{"formula": "BaSr3Pt4Te4", "sg": "C2/m", "xc": "HSE06", "average volume per atom [Å3/atom]": 27.1}
{"formula": "yttrium copper selenide (Y3CuSe6)", "sg": "#2", "case": "+2% axial strain in the [001] direction", "xc": "HSE06", "average volume per atom [Å3/atom]": 25.4}
{"formula": "scandium molybdenum oxide (Sc2MoO6)", "sg": "#121", "xc": "r2SCAN", "average volume per atom [Å3/atom]": 12.2}
{"formula": "Ni2GeS4", "sg": "#227", "case": "biaxial ε∥ = -1.5%, (001) plane", "xc": "r2SCAN+SOC", "average volume per atom [Å3/atom]": 16.6}
{"formula": "FeCaRbCsH6", "sg": "#156", "xc": "r2SCAN", "average volume per atom [Å3/atom]": 18.5}
{"formula": "ZrGeO4", "sg": "Pmmm", "xc": "r2SCAN", "average volume per atom [Å3/atom]": 11.3, "experiment": "ZrGeO4 (I41/a): volume = 10.41 Å³/atom (diffraction)"}
{"formula": "Sc-Ag-Zn-In compound Sc4AgZn2In", "sg": "#166", "xc": "r2SCAN", "average volume per atom [Å3/atom]": 20.0}
{"formula": "TaNb2Mn3", "sg": "I4/mmm", "xc": "BEEF-vdW", "average volume per atom [Å3/atom]": 14.4}